First-principles data

At the strained cells' stresses (r²SCAN+rVV10) level, In7AlP8 (F-43m) shows a longitudinal modulus CL as entered in AMSET of 120 GPa.

At the r²SCAN+rVV10 level, Bi2SiO5 (Cmc21) (remark: without LO-TO splitting) shows a top zone-centre optical mode of 1042 cm^-1.

According to r²SCAN+rVV10, inverse perovskite PbBa3O has a cell volume per atom of 32.4 Å³ per atom. As measured, it has a volume of 32.54 Å³/atom (diffraction).

At the r²SCAN level, Rb2MgGeTe4 (I-42m) shows an electronic dielectric permittivity εel (r2SCAN meta-GGA) of 5.92.

At the Eliashberg theory (on r²SCAN's linear response, with PBEsol's spin-orbit correction) level, Sn5GaNiY2 (Amm2) shows a Sommerfeld constant from r2SCAN with any spin-orbit coupling correction included of 10.59 mJ/(mol K²), an anisotropic Eliashberg Tc with the r2SCAN functional (incl. SOC correction, if any) of 0.2 K, a total EPC strength of 0.39, an isotropic Eliashberg Tc of 0.2 K, an intrinsic London penetration depth of 57 nm and a clean-limit coherence length (r2SCAN, with any SOC correction) of 3320 nm.

According to r²SCAN, a (100)-oriented surface of UBa2O5 (C2/c) has a surface formation energy of 0.63 J m⁻².

According to HSE06, Mg2Ge2AsP3 (C2) has a theoretical Eg^dir of 2.03 eV, a density ρ of 3.31 g/cm3 and an energy relative to competing phases of 9 meV atom⁻¹.

At the r²SCAN level, Hf6ON (R-3) shows a phonon mean free path at 50% cumulative lattice thermal conductivity at room temperature (BTE, r2SCAN) of 41.3 nm and a four-phonon scattering fraction for heat-carrying modes at room temperature from the Boltzmann transport equation with r2SCAN of 6.5 %.